When Ba2MnWO6 (Fm-3m) is measured, a = 8.187 Å (cubic double perovskite, 2 K, neutron powder diffraction).
Q: What does HSE give for double perovskite Ba2MnWO6 (remark: not the ground state)?
A: The lattice constant a is 8.203 Å, the density is 7.333 g/cm³, the mean distance to the nearest neighbour is 2.142 Å and the mean distance from Ba to its 12 nearest neighbours is 2.903 Å.

Task: estimate the r²SCAN result for the cadmium indium lead chloride CdIn2PbCl6 (R3) (remark: without LO-TO splitting).
Answer: highest zone-center phonon 263 cm-1

Q: What does GGA-PBEsol give for Ag2Hg2P2Se3S5 (P1)?
A: The longitudinal speed of sound in a polycrystal is 3.217 km/s, the transverse speed of sound in a polycrystal is 1.744 km/s and the elastic Debye temperature is 205.8 K.

Q: What does GGA-PBEsol give for intermetallic V5Ni (P2/m) (+0.5% biaxial strain in the (001) plane) (remark: doubtful: it relaxed to a cell whose proportions differ from the given one's by over 8%)?
A: The lowest optical phonon at the zone centre (negative if imaginary) is 143.7 cm⁻¹.

Q: What does r²SCAN give for intermetallic Ba2Pd (I4/mmm)?
A: The volume is 40.3 Å³/atom.

Task: estimate the optPBE-vdW result for Sn3Pt2S8Se2 (P3m1) (-0.5% uniaxial strain along [11-20]).
Answer: volume 23.0 Å³/atom

Task: estimate the r²SCAN result for intermetallic Mo2RuNi (P4/mmm).
Answer: bulk modulus 280 GPa

Task: estimate the HSE result for intermetallic TiNiRu5 (P4/mmm).
Answer: volume 14.0 Å³/atom

Q: What does PET-MAD-S 1.6 (machine-learned potential) give for the strontium gold phosphide SrAu4P2 (R-3m) (remark: without LO-TO splitting)?
A: The highest zone-center phonon is 205 cm-1.

Task: estimate the SG4 result for PtPbAsO6 (P312).
Answer: elastic constant C33 82.20 GPa, elastic constant C44 50.84 GPa, Poisson's ratio (Hill average) 0.269, longitudinal speed of sound in a polycrystal 4.493 km/s, transverse speed of sound in a polycrystal 2.524 km/s and elastic Debye temperature 358.2 K

Q: What does MACE-MPA-0 (machine-learned potential) give for Ge3C (R-3m) (+2.4% biaxial strain in the (0001) plane)?
A: The lowest optical phonon at the zone centre (negative if imaginary) is 37.24 cm⁻¹.

Q: What does HSE give for AgCuAl (P-3m1)?
A: The density of states within about 0.2 eV of the Fermi level is 0.169 states/eV per atom.

Task: estimate the DFT-LDA result for CuSnAsSe (R3m).
Answer: volume 23.3 Å³/atom

Task: estimate the OFR2 result for Na3AgI3Br (Pm-3m).
Answer: volume 29.2 Å³/atom

Task: estimate the HSE result for InAl4P3As2 (Imm2).
Answer: lattice constant a 3.987 Å, lattice constant b 19.93 Å, lattice constant c 5.642 Å, density 3.449 g/cm³, mean distance to the nearest neighbour 2.400 Å and shortest distance from Al to its first shell of neighbours 2.364 Å

Task: estimate the GGA-PBEsol result for the magnesium lanthanum zirconium oxide MgLa2ZrO6 (R-3) (remark: without LO-TO splitting).
Answer: highest zone-center phonon 695 cm-1

Task: estimate the r²SCAN result for PtHgF6 (R-3).
Answer: volume 14.1 Å³/atom

Task: estimate the r²SCAN+SOC result for Sc2PtCuAl4 (Amm2).
Answer: formation energy -0.78 eV/atom

Q: What does WC give for Al3BP3As (Pmm2)?
A: The electron effective mass is 0.30 m_e.

Q: What does HSE give for TiIr4Al5 (P4/mmm)?
A: The formation energy is -1.03 eV/atom.

Q: What does TM give for trigonal BaSi2 (at 2 GPa)?
A: The density of states within about 0.2 eV of the Fermi level is 0.413 states/eV per atom.

Q: What does rVV10 give for LiSeS7 (Cm)?
A: The mean distance from Se to its nearest neighbour is 2.077 Å and the mean distance from S to its nearest neighbour is 1.952 Å.

Q: What does PET-OMat-S (machine-learned potential) give for MgHfAsP (P2/m)?
A: The formation energy is -0.82 eV/atom.

Q: What does GGA-PBEsol give for Al3B2P5 (R3m)?
A: The hole mass (harmonic mean over directions) is 0.347 m_e, the shear modulus (Hill average) is 60.12 GPa, the Young's modulus (Hill average) is 150.7 GPa, the elastic constant C11 is 176.6 GPa and the elastic constant C12 is 51.13 GPa.